Formula  Space group  System  Method  V/N [Å³ per atom]  expt.
orthorhombic Gd3Ni  No. 62  -  DFT-r2SCAN  27  volume 26.74 Å³/atom (diffraction)
monoclinic KCu3Te2  No. 12  -  DFT-r2SCAN  23  volume 23.66 Å³/atom (diffraction)
orthorhombic LuYNi  No. 62  -  DFT-r2SCAN  22  -
ilmenite NaBiO3  R-3  -  r²SCAN+rVV10  14  volume 14.30 Å³/atom (diffraction)
orthorhombic Sc2Pt2Hg  No. 51  spin-unpolarized  r²SCAN+rVV10  19  -
tetragonal Hf2Pd  No. 139  -  DFT-PBE  20  volume 19.48 Å³/atom (diffraction)
RuAl6  Cmcm  -  DFT-r2SCAN  16  -
orthorhombic LiHf2Os3Si3  No. 38  -  DFT-PBEsol  15  -
Pt3Zn  P2/m  -  DFT-r2SCAN  15  Pt3Zn (Pm-3m): volume 14.75 Å³/atom (diffraction)
monoclinic Ba5Cd4Zn6O15  No. 12  -  DFT-r2SCAN  14  -
monoclinic Li3SrAlS4  No. 11  -  r²SCAN+rVV10  21  -
ZrAsTe  Immm  -  r²SCAN+rVV10  23  -
tetragonal HfCl2F2  No. 139  -  r²SCAN+rVV10  24  -
hexagonal Ti6Sn5  No. 194  -  r²SCAN+rVV10  19  volume 19.16 Å³/atom (diffraction)
rhombohedral Ba2CuAs  No. 166  -  DFT-r2SCAN  38  -
Ir3Si  I4/mcm  -  DFT-r2SCAN  14  -
hexagonal Rh7B3  No. 186  -  DFT-r2SCAN  12  -
rhombohedral CaC6  -  -  r²SCAN+rVV10  10  -
tetragonal Sr2ScIrSb2  No. 115  -  r²SCAN+rVV10  27  -
monoclinic HfWAs4  No. 8  -  r²SCAN+rVV10  18  -
RhSiAs  P21/c  -  DFT-r2SCAN  16  -
orthorhombic BaSrH4  No. 26  -  rev-vdW-DF2  16  -
orthorhombic Li2PdO2  No. 71  -  DFT-r2SCAN  10  volume 10.41 Å³/atom (diffraction)
rhombohedral Li4Mg3O5  No. 166  -  BEEF-vdW  9  -
cubic Y3PbB  No. 221  -  DFT-r2SCAN  26  -
marcasite-type RuAs2  No. 58  -  DFT-r2SCAN  17  volume 16.61 Å³/atom (diffraction)
RbLiO  P4/nmm  -  r²SCAN+rVV10  15  RbLiO (Pnma): volume 17.11 Å³/atom (diffraction)
tetragonal LaScSb  No. 129  -  r²SCAN+rVV10  28  -
beta-Ag2CdI4  No. 82  -  r²SCAN+rVV10  36  -
rhombohedral LiLa2FeO6  No. 148  -  r²SCAN+U  11  -
tetragonal Hf2Bi  No. 129  -  r²SCAN+rVV10  24  -
tetragonal Na4O(SO4)  No. 82  -  DFT-r2SCAN  15  -